First-principles data

PBEsol+D3(BJ) gives As₅Ga₆N [#156] (remark: doubtful: it includes the strain energy of another functional's geometry) a formation energy of -0.19 eV/atom.
PET-MAD-S 1.6+D3(BJ) (machine-learned potential) predicts that Br₃Cl₃Cs₂Sn₂ [#25] has a lowest optical phonon at the zone centre (negative if imaginary) of -85.48 cm⁻¹.
PBE predicts that chromatite (CaCrO₄) (+1.5% (001) biaxial strain, out-of-plane dimension fixed) (remark: doubtful) has a hole mass (harmonic mean over directions) of 5.332 m_e.
revPBE predicts that alpha-PbO2-type SnO2 [Pbcn] has a computed band gap of 0.47 eV. Measurements on SnO2 (Pbcn) find a band gap of 3.74 eV (film, optical transmission).
PET-OMat-S (machine-learned potential) gives Na2MoCl3Br3 [R3m] a volume of 31.1 Å³/atom.
PBE gives GaO₆Sc₃ [#146] a mean electron effective mass of 1.84 m_e.
PET-MAD-S 1.6+D3(BJ) (machine-learned potential) gives GeN₈Si₄Ti [#216] a volume of 8.9 Å³/atom.
MACE-MPA-0 (machine-learned potential) predicts that cubic CNb (-3% (111) biaxial strain) has a lowest optical phonon at the zone centre (negative if imaginary) of 465.2 cm⁻¹.
r²SCAN predicts that V2MoRu [Fm-3m] (at 1.5 GPa) has a density of states within about 0.2 eV of the Fermi level of 0.426 states/eV per atom.
PBE predicts that wurtzite InP [#186] has a bulk modulus of 59 GPa. Experiment gives InP (F-43m) a bulk modulus of 72.5 GPa.
MACE-MPA-0 (machine-learned potential) predicts that PbSi2Ge3 [Cm] has a volume of 24.6 Å³/atom.
PET-OMAD-S (machine-learned potential) predicts that InB4AlSb6 [Cm] has a lowest optical phonon at the zone centre (negative if imaginary) of 39.66 cm⁻¹.
SCAN gives Cu₅Pd [#12] (+1.6% (010) biaxial strain) a computed band gap of 0.00 eV.
PBE gives antiperovskite CInTi₃ a density of states within about 0.2 eV of the Fermi level of 0.698 states/eV per atom.
PET-OMat-S (machine-learned potential) predicts that Ge₂Mo₃Ni₃Si [#174] has a shear modulus (Hill average) of 87.99 GPa, a Young's modulus (Hill average) of 230.7 GPa, an elastic constant C11 of 305.4 GPa, an elastic constant C12 of 131.0 GPa, an elastic constant C13 of 171.3 GPa and an elastic constant C33 of 273.3 GPa.
r²SCAN predicts that ReW₂ [#69] has a computed band gap of 0.00 eV.